Computed values

PBEsol gives tetragonal Au2Cu [I4/mcm, no. 140] (remark: doubtful) an electronic DOS in a window of about ±0.2 eV centered on the Fermi energy of 0.333 states/eV per atom.
r²SCAN+rVV10 gives alpha-lead monoxide [P4/nmm, no. 129] (biaxially strained by +3% in the (110) plane) a relative change in the (110) interplanar spacing of -0.512 %.
r²SCAN predicts that hexagonal Au5Rb [P6/mmm, no. 191] has a cell parameter a of 5.845 Å, a lattice constant c of 4.461 Å, a density ρ of 13.47 g/cm³ and a mean nearest-neighbor separation of 2.893 Å. Measurements on Au5Rb (P6/mmm) find a = 5.76, c = 4.448 Å (diffraction).
HSE06 gives tetragonal BiLiOSe [P4/nmm, no. 129] a computed smallest valence-to-conduction band gap at the same k-point of 2.093 eV.
r²SCAN+SOC gives In4Al2N5As [P3m1] an electronic DOS in a window of about ±0.4 eV centered on the Fermi energy of 0.049 states/eV per atom.
HSE06 gives ZnCd2S2Se [P1] a lowest ω_opt(Γ) (< 0 if imaginary) of 23.19 cm-1.
HSE06 gives rhombohedral cesium hexafluoroosmate(V) [R-3m, no. 166] a cell parameter a of 8.153 Å, a lattice constant c of 8.257 Å, a density ρ of 4.582 g/cm³, a mean nearest-neighbor separation of 2.045 Å, a smallest first-neighbour distance of fluorine of 1.880 Å and a maximum first-shell bond length around fluorine of 1.880 Å.
r²SCAN gives cubic silicon [Ia-3, no. 206] (uniaxially strained by +2.4% along [111]) a strain energy per atom of 5.703 meV per atom and an axial stress under uniaxial loading (tensile positive) of 4.179 GPa.
r²SCAN predicts that cubic HfLiPbRh [F-43m, no. 216] has a static dielectric constant of 29.
r²SCAN predicts that rhombohedral MgO6Sc2Zr [R3, no. 146] has a static dielectric constant of 17.
PBEsol gives monoclinic Ag5Ba2LaSSe5 [Cm, no. 8] (remark: doubtful) a CBM effective mass of 0.55 m₀.
HSE06 predicts that orthorhombic Ge4TiV [F222, no. 22] has an electronic DOS in a window of about ±0.2 eV centered on the Fermi energy of 0.300 states/eV per atom, a shear modulus (VRH average) of 101.6 GPa, a polycrystalline Young's modulus (Hill) of 245.4 GPa, a Poisson's ratio (Voigt–Reuss–Hill average) of 0.208, a longitudinal wave velocity of the polycrystalline aggregate of 6.171 km/s and an isotropic aggregate VS of 3.747 km/s.
HSE06 predicts that trigonal C4Nb2SiTi [P3m1, no. 156] has a heat of formation of -0.1 eV atom⁻¹.
r²SCAN predicts that LiNbO3-type lithium tantalate (under uniaxial strain of +3% in the [0001] direction, other dimensions fixed) has a strain energy per atom of 8.125 meV per atom and an axial stress under uniaxial loading (tensile positive) of 8.095 GPa.
PBEsol gives NaAlPo2 [I4/mcm] (remark: doubtful) a direction-averaged optical dielectric constant of 10.78 and an orientationally averaged refractive index in the long-wavelength limit of 3.283.
r²SCAN gives orthorhombic ordered Rb0.5K0.5BrF [Cmcm, no. 63] (ε_biax = +3% in the (100) plane, all other strains zero) a static dielectric constant of 12.